According to r2SCAN, Ba4AuAg2 (C2/m) has a unit-cell edge length a of 17.22 angstrom, a lattice parameter b of 4.887 angstrom, a c of 7.123 angstrom, a crystal density of 5.452 g/cm³, a mean distance to the closest neighbouring atom of 3.180 angstrom and an angle β between the conventional lattice vectors a and c of 102.1 °.
According to HSE06+D3, Sn2PtS6 (C2/m) has a unit-cell edge length a of 13.37 angstrom, a lattice parameter b of 3.608 angstrom, a c of 8.488 angstrom, a crystal density of 5.252 g/cm³, a mean distance to the closest neighbouring atom of 2.449 angstrom and an angle β between the conventional lattice vectors a and c of 105.2 °.
At the r2SCAN level, NiZn6 (Cmcm) shows a unit-cell edge length a of 7.209 angstrom, a lattice parameter b of 6.399 angstrom and a c of 8.410 angstrom.
According to r2SCAN, Hf2Ni2Si3 (P21/m) has a unit-cell edge length a of 3.826 angstrom, a lattice parameter b of 6.373 angstrom and a c of 8.440 angstrom.
At the PBEsol level, Au7Sb3 (C2/m) shows a unit-cell edge length a of 19.34 angstrom, a lattice parameter b of 3.776 angstrom, a c of 5.674 angstrom and an angle β between the conventional lattice vectors a and c of 107.0 °.
According to r2SCAN, substitutional K on the Sr site in CsSrBi (P4/nmm) (1 in 8) has a unit-cell edge length a of 5.783 angstrom, a c of 9.121 angstrom, a mean dopant-site bond length (CN = 4) of 3.535 angstrom and a relative change in mean atomic volume of 0.453 %.
At the r2SCAN level, substitutional Ti on the In site (site 1 of 2) in In4Al3N7 (I-4m2) (12.5% Ti) shows a unit-cell edge length a of 3.315 angstrom, a c of 33.17 angstrom, a mean dopant-site bond length (CN = 4) of 1.943 angstrom and a relative change in mean atomic volume of -1.063 %.
At the r2SCAN level, Co substituting for Rh (next to 2 Rh and 6 Sn) in Rh3Sn4 (R-3m) (1 in 12) shows a unit-cell edge length a of 4.108 angstrom, a c of 28.65 angstrom, a mean dopant-site bond length (CN = 8) of 2.669 angstrom and a relative change in mean atomic volume of -0.733 %.
According to r2SCAN, LiMgFeO3 (C2) has a unit-cell edge length a of 5.038 angstrom, a lattice parameter b of 8.942 angstrom and a c of 2.961 angstrom.
At the HSE06 level, substitutional P on the O site (next to 2 Mg) in MgAc2O4 (I4/mmm) (1 in 20) shows a unit-cell edge length a of 4.052 angstrom, a c of 13.14 angstrom, a mean dopant-site bond length (CN = 2) of 2.304 angstrom and a relative change in mean atomic volume of 5.886 %.
According to HSE06, Fr2Na3Br5 (C2/m) has a unit-cell edge length a of 16.29 angstrom, a lattice parameter b of 4.741 angstrom, a c of 11.61 angstrom, a crystal density of 4.115 g/cm³, a mean distance to the closest neighbouring atom of 3.087 angstrom and an angle β between the conventional lattice vectors a and c of 124.6 °.
According to PBEsol, a (11-20) film of Co2NiSi3 (about 8 Å thick ({110} on the underlying cubic axes)) has a unit-cell edge length a of 4.794 angstrom, a lattice parameter b of 6.761 angstrom, a mean distance to the closest neighbouring atom of 2.328 angstrom and a thickness between the outermost atoms of 6.016 angstrom.
At the r2SCAN level, La3Rh2AgIn3 (P-62m) shows a unit-cell edge length a of 7.657 angstrom, a c of 4.247 angstrom, a crystal density of 8.277 g/cm³, a mean distance to the closest neighbouring atom of 2.963 angstrom and a shortest interatomic distance of 2.865 angstrom.
According to r2SCAN, ReGaSi (P4/nmm) has a unit-cell edge length a of 3.189 angstrom, a c of 8.025 angstrom, a crystal density of 11.56 g/cm³, a mean distance to the closest neighbouring atom of 2.566 angstrom and a shortest interatomic distance of 2.528 angstrom. In experiments on it, a = 3.194, c = 8.054 Å (primitive tetragonal, ordered MoSi2-related, single crystal, 300 K, single-crystal X-ray diffraction).
According to r2SCAN, substitutional Cl on the S site (next to 1 In, 1 Mg and 2 Sc) in MgScInS4 (Imma) (1 in 16) has a unit-cell edge length a of 7.584 angstrom, a lattice parameter b of 7.565 angstrom, a c of 10.77 angstrom, a mean dopant-site bond length (CN = 4) of 2.765 angstrom and a relative change in mean atomic volume of 1.018 %.
At the HSE06 level, MgSnP2O8 (C2/m) shows a unit-cell edge length a of 7.955 angstrom, a lattice parameter b of 5.256 angstrom and a c of 6.622 angstrom.
At the r2SCAN level, MgSc2Pt2 (P4/mbm) shows a unit-cell edge length a of 7.467 angstrom and a c of 3.426 angstrom.
According to r2SCAN, Ti2CoNi2Si10 (R-3m) has a unit-cell edge length a of 3.678 angstrom and a c of 54.52 angstrom.
At the r2SCAN level, Si8Ge3Sn5 (P1) shows a unit-cell edge length a of 4.126 angstrom, a lattice parameter b of 9.223 angstrom and a c of 10.88 angstrom.
At the r2SCAN level, La5Ag (P4/mmm) shows a unit-cell edge length a of 3.823 angstrom and a c of 13.83 angstrom.
At the r2SCAN level, substitutional As on the Te site (next to 3 Cd and 1 Hg) in MgCdHg3Te5 (Cm) (1 in 15) shows a unit-cell edge length a of 7.985 angstrom, a lattice parameter b of 4.612 angstrom, a c of 18.93 angstrom, a mean dopant-site bond length (CN = 4) of 2.586 angstrom and a relative change in mean atomic volume of -1.757 %.
According to r2SCAN+D3(BJ), Ga4Al4TeSe7 (P3m1) has a unit-cell edge length a of 3.791 angstrom and a c of 32.68 angstrom.
According to r2SCAN, substitutional Si on the As site (next to 1 Al and 3 Ga) in Ga3Al3P2As4 (Pmm2) (6.25% Si) has a unit-cell edge length a of 3.958 angstrom, a lattice parameter b of 11.88 angstrom, a c of 5.606 angstrom, a mean dopant-site bond length (CN = 4) of 2.395 angstrom and a relative change in mean atomic volume of -0.026 %.
At the r2SCAN level, Ti4NiGaN2 (P-6m2) shows a unit-cell edge length a of 2.967 angstrom and a c of 12.95 angstrom.
According to r2SCAN+D3(BJ), Mg substituting for Pt in 1T-PtSe2 (P-3m1) (11.1% Mg) has a unit-cell edge length a of 3.745 angstrom, a c of 5.213 angstrom, a mean dopant-site bond length (CN = 6) of 2.621 angstrom and a relative change in mean atomic volume of 0.551 %.
At the r2SCAN level, substitutional Mo on the vanadium site in Ag3VSe4 (Pmn21) (1 in 4) shows a unit-cell edge length a of 8.118 angstrom, a lattice parameter b of 7.178 angstrom, a c of 6.999 angstrom, a mean dopant-site bond length (CN = 4) of 2.369 angstrom and a relative change in mean atomic volume of 0.787 %.
According to PBEsol, substitutional Ce on the Y site (site 1 of 2) in bixbyite Y2O3 (1 in 16) has a unit-cell edge length a of 10.57 angstrom, a mean dopant-site bond length (CN = 6) of 2.345 angstrom and a relative change in mean atomic volume of 0.909 %.
At the r2SCAN+D3(BJ) level, B substituting for N (site 2 of 2) in AgC4N3 (Ima2) (5.56% B) shows a unit-cell edge length a of 8.482 angstrom, a c of 5.585 angstrom and a d_avg (doped site to nearest atom) of 1.398 angstrom.
According to r2SCAN, substitutional Sn on the In site (site 2 of 2) in BaIrIn2 (R3m) (1 in 16) has a unit-cell edge length a of 4.684 angstrom, a c of 18.00 angstrom, a mean dopant-site bond length (CN = 6) of 2.934 angstrom and a relative change in mean atomic volume of -0.173 %.
According to r2SCAN, substitutional Cd on the Mn site in TiMoMn4 (F-43m) (1 in 16) has a unit-cell edge length a of 6.719 angstrom, a mean dopant-site bond length (CN = 6) of 2.528 angstrom and a relative change in mean atomic volume of 3.214 %.
According to r2SCAN, LaNi2In (P63/mmc) has a unit-cell edge length a of 4.447 angstrom and a c of 9.386 angstrom.
At the r2SCAN level, CdHg4Te5 (I-4m2) shows a unit-cell edge length a of 4.664 angstrom, a c of 32.69 angstrom, a crystal density of 7.254 g/cm³, a mean distance to the closest neighbouring atom of 2.846 angstrom and a shortest interatomic distance of 2.842 angstrom.